First-principles data

DFT-PBEsol predicts that CoGe2V5 (P-4m2) (fixed V5CoSi2 cell) has an electronic density of states near the Fermi level (within about 0.2 eV) of 0.755 states/eV per atom. DFT-PBEsol predicts that InN (P42/mnm) has a mean atomic volume of 16.2 A^3/atom. Experimentally, InN (P63mc) has a volume of 15.39 Å³/atom (diffraction). DFT (LDA) gives Ga3In5Se8 (P3m1) (remark: doubtful: it includes the strain energy of another functional's geometry) a heat of formation of -0.48 eV/atom. CAM-B3LYP gives AgCl6NaRu (P312) a largest single-site spin moment (m_max) of 1.643 μB. MACE-MPA-0 (machine-learned potential) gives Ni2Si6Ti (Immm) (remark: without LO-TO splitting) a highest phonon wavenumber at q = 0 (without LO–TO splitting) of 331 cm⁻¹. DFT-PBEsol gives BaCo4O8Sr (P-3) (-1.5% [0001] uniaxial strain) a total magnetic moment per atom of 0.00 μ_B/atom. DFT-r2SCAN gives CsF6Mn (R-3m) a spin polarization P close to the Fermi level of 100 % and a largest single-site spin moment (m_max) of 2.073 μB. DFT-HSE06 predicts that AsIn6S4 (Cmcm) has a computed band-gap energy of 0.00 eV. DFT (LDA) gives Na3Ba3P2Bi (P-62m) (at 3 GPa) a mean atomic volume of 27.0 A^3/atom. OFR2 predicts that LaRu12B6 (R-3m) has an electronic density of states near the Fermi level (within about 0.4 eV) of 0.752 states/eV per atom. DFT (LDA) gives B6CrV2 (P6/mmm) (remark: doubtful: it includes the strain energy of another functional's geometry) a heat of formation of -0.65 eV/atom. DFT-PBEsol predicts that CuPdRh6 (C2/m) (+0.75% biaxial strain parallel to (001)) has a mean atomic volume of 13.5 A^3/atom. mBEEF gives AlCo2Mn (P42/mmc) (remark: doubtful: it includes the strain energy of another functional's geometry) a heat of formation of -0.41 eV/atom. When AlCo2Mn (alloy, Pm-3m) is measured, the formation enthalpy is -110.4 kJ/mol, or -0.2861 eV/atom (298 K, high-temperature direct synthesis calorimetry). DFT-PBEsol predicts that hcp Ni (P63/mmc) (-1% biaxial strain in the (10-10) plane) has an electronic density of states near the Fermi level (within about 0.2 eV) of 2.008 states/eV per atom, an average vF of 1.937 10⁵ m/s, a spin polarization P close to the Fermi level of -83.17 %, a largest single-site spin moment (m_max) of 0.597 μB, an E_strain of 2.699 meV per atom and a mean in-plane stress (negative in compression) of -3.920 GPa. In the lab, unstrained Ni (Fm-3m) shows an ordered moment of 0.6 μB (for Ni, reduced to saturation at 0 K). SOGGA predicts that Li4SiGeS6 (Cm) has a mean atomic volume of 19.2 A^3/atom. DFT-HSE06 gives MgSSeTe2Zn3 (Cm) a computed band-gap energy of 2.29 eV. HISS gives C6FI2N3O6 (C2) (under 0.5 GPa) (remark: doubtful) a CBM effective mass of 7.04 m0. DFT-HSE06 gives Mn4Pt3 (R3) (under 15 GPa) (remark: not the ground state) a computed band-gap energy of 0.00 eV. MACE-MPA-0 (machine-learned potential) gives Mg7Pb (P-6m2) (remark: without LO-TO splitting) a highest phonon wavenumber at q = 0 (without LO–TO splitting) of 216 cm⁻¹. revTPSS gives AgAlHfPd (P-43m) (remark: doubtful: it includes the strain energy of another functional's geometry) a heat of formation of -0.48 eV/atom. DFT-r2SCAN predicts that Bi4CrTe7 (C2/m) has a computed band-gap energy of 0.00 eV. r²SCANh predicts that Hg3ZnSe2Te2 (Pmm2) has a mean atomic volume of 30.3 A^3/atom. DFT-HSE06 gives ZnSiP2 (Pna21) a strong-absorption onset (α = 10 μm⁻¹) of 3.474 eV, a reflectivity at 589 nm of 26.48 %, a refractive index at a wavelength of 589 nm of 3.120, a k at 589 nm of 0.000, a refractive index at a wavelength of 193 nm of 2.218 and a k at 193 nm of 2.676. In the lab, ZnSiP2 (I-42d) shows a refractive index of 3.31 (at 600 nm, in the basal plane, 300 K). DFT-r2SCAN gives AsB3In3P2Sb3 (P1) a D_calc of 5.515 g/cm^3, an average distance from each atom to its closest neighbor of 2.295 angstrom, a unit cell dimension a of 5.449 angstrom, a unit cell dimension b of 5.942 angstrom, a c-axis lattice parameter of 8.591 angstrom and a mean distance between the boron site and the 4 closest atoms of 2.249 angstrom. DFT-HSE06 predicts that AsCd6Cs3P5Rb3 (P31m) (-1.5% [1-100] uniaxial strain) has a unit cell dimension a of 7.642 angstrom, a c-axis lattice parameter of 11.24 angstrom, a D_calc of 4.512 g/cm^3, an average distance from each atom to its closest neighbor of 2.954 angstrom, a shortest Cs–X distance (X in the first shell) of 3.841 angstrom and a first-shell Cs bond distance (max.) of 3.932 angstrom. DFT-r2SCAN predicts that Al2LiNaSe4 (Amm2) has a mean atomic volume of 24.8 A^3/atom. GW (G₀W₀@r²SCAN) gives Be2Zn5S7 (R3m) (+1% biaxial strain in the (0001) plane) a computed Eg^dir of 3.963 eV. DFT-PBEsol gives CuO (P42/mmc) a mean atomic volume of 10.7 A^3/atom. In experiments on CuO (C2/c), the volume is 10.13 Å³/atom (diffraction). DFT (LDA) predicts that CuMoNb2 (P4/mmm) has a computed band-gap energy of 0.00 eV. PET-MAD-S 1.6 (machine-learned potential) gives Hf2ZrTi3Sn3 (Amm2) a shear modulus (VRH average) of 48.21 GPa, a Young's modulus (Voigt–Reuss–Hill average) of 125.8 GPa, an isotropic Poisson ratio (VRH) of 0.305, a polycrystalline longitudinal sound velocity of 4.510 km/s, a polycrystalline transverse sound velocity of 2.389 km/s and a Debye temperature ΘD from the average sound velocity of 289.5 K. PET-OMat-S (machine-learned potential) predicts that Mg4N2Se (Cmcm) has a bulk modulus B0 of 88 GPa. SevenNet-l3i5 (machine-learned potential) gives CoAgCu6 (P2/m) a lowest zone-center optical phonon frequency (negative if imaginary) of 54.67 cm⁻¹.